First-principles data

crystal  space group  system  expt.  theory  remark  result
RuMn5  P-62m  -  -  PET-OMat-S (machine-learned potential)  -  cell volume per atom 11 A^3/atom
Rb5RhSeO2  P4/mmm  -  -  DD-r2SCANH  -  net magnetic moment μ 0.2 μ_B/atom
Co2VW2Si4  P3m1  -  -  optB86b-vdW  doubtful: it includes the strain energy of another functional's geometry  enthalpy of formation -0.1 eV atom⁻¹
BeAs2  C2/c  -0.8% biaxial strain in the (001) plane  -  DFT-PBEsol  -  cell volume per atom 19 A^3/atom
Nd2MnReGa2  P-4m2  -  -  PET-OMat-S (machine-learned potential)  without LO-TO splitting  highest-frequency Γ mode without LO–TO splitting 207 cm^-1
IrMn3Hf2  R-3m  spins parallel  -  DFT-PBEsol  -  calculated energy gap 0.0 eV
LiBSe2  I-42d  -  -  DFT-PBEsol  -  electron effective mass m* 0.40 m_0
SnSr2GeP4  I-4  -  -  DFT (r2SCAN)  -  D_calc 3.911 g/cm3; ⟨dNN⟩ 2.528 Å; unit cell dimension a 7.079 Å; unit-cell edge length c 8.311 Å; mean bond length between the Sr site and its 4 nearest neighbours 3.070 Å
Ni4CoY2Si3  P-4m2  +2% uniaxial strain along [100]  -  LDA (VWN)  -  density of states within about 0.2 eV of the Fermi energy 0.863 states/eV per atom; degree of spin polarisation around EF -21.04 %; max. atomic spin moment ms 1.414 μ_B
V2B2C  Cmcm  -  -  DFT-PBE  -  cell volume per atom 8 A^3/atom
Sc4Sb2Se9  Cm  -  -  MS-PBEl  doubtful: it includes the strain energy of another functional's geometry  enthalpy of formation -1.2 eV atom⁻¹
GaSrSiH  P3m1  -1.2% biaxial strain in the (10-10) plane  unstrained GaSrSiH (P3m1): volume = 19.00 Å³/atom (diffraction)  PET-MAD-S 1.6+D3(BJ) (machine-learned potential)  -  cell volume per atom 18 A^3/atom
CuSrCl4  I4/mcm  -  -  SevenNet-0 (machine-learned potential)  without LO-TO splitting  highest-frequency Γ mode without LO–TO splitting 257 cm^-1
CO2  Cc  -  -  WC  doubtful: it includes the strain energy of another functional's geometry  enthalpy of formation -0.9 eV atom⁻¹
Y4CPb2  I4/mmm  -  -  SevenNet-l3i5 (machine-learned potential)  -  softest optical mode frequency at q = 0 (negative if unstable) 52.30 cm^-1
Au2Cs4AsP  Amm2  -2.4% uniaxial strain along [100]  -  TASK  -  calculated energy gap 1.7 eV
HgF  I4/mmm  -  -  rev-vdW-DF2  -  electron effective mass m* 0.42 m_0
Ir2SbAsS2  P2_1  -  -  DSH  -  calculated energy gap 2.0 eV
1T-MnTe2  -  -  -  DFT (LDA)  -  density of states within about 0.2 eV of the Fermi energy 0.774 states/eV per atom; mean magnitude of the group velocity on the Fermi surface 3.227 10⁵ m/s; degree of spin polarisation around EF -52.33 %; Hill-averaged shear modulus GH 26.71 GPa; Young's modulus E in the Hill approximation 67.19 GPa; stiffness matrix element C11 99.19 GPa
ScNa2AsSe2S2  P2/m  on the lattice of Na2ScSbSe2S2  -  MS2  -  calculated energy gap 1.3 eV
RbCdCl2Br  P4/mmm  -1% uniaxial strain along [001]  -  HSE06+BSE  -  index of refraction at 589 nm (excitons included) 2.021
Ni13Pd2  P-1  -  -  PET-OMat-S (machine-learned potential)  -  enthalpy of formation 0.0 eV atom⁻¹
Bi  Pnma  started as P21/m  Bi (R-3m): volume = 34.99 Å³/atom (4 K, diffraction)  DFT-PBEsol  -  cell volume per atom 33 A^3/atom
BiMnCa2O6  C2/m  -  -  hybrid DFT (HSE06)  -  net magnetic moment μ 0.4 μ_B/atom
Cd4Pt  Ccce  on the lattice of PtSn4  -  DFT-PBEsol  -  density of states within about 0.2 eV of the Fermi energy 0.399 states/eV per atom
AuNb5  C2/m  -  -  SG4  -  density of states within about 0.2 eV of the Fermi energy 0.955 states/eV per atom
PrRbSe2  R-3m  -  -  LDA (VWN)  -  mean magnitude of the group velocity on the Fermi surface 0.260 10⁵ m/s; degree of spin polarisation around EF 100 %; max. atomic spin moment ms 2.039 μ_B
LuF3  P6_3/mmc  -  -  DFT (r2SCAN)  -  calculated energy gap 8.4 eV
RhAgCs2Cl6  Fm-3m  -  -  DFT-PBEsol  -  enthalpy of formation -1.2 eV atom⁻¹
GeSnSSe  Pmm2  -  -  TASK  -  electron effective mass m* 0.21 m_0
W2Sn3SSe9  P3m1  -  -  MGGAC  -  density of states within about 0.4 eV of the Fermi energy 0.259 states/eV per atom
BiTi2YO6  I4mm  -  -  DFT-PBEsol  -  net magnetic moment μ 0.2 μ_B/atom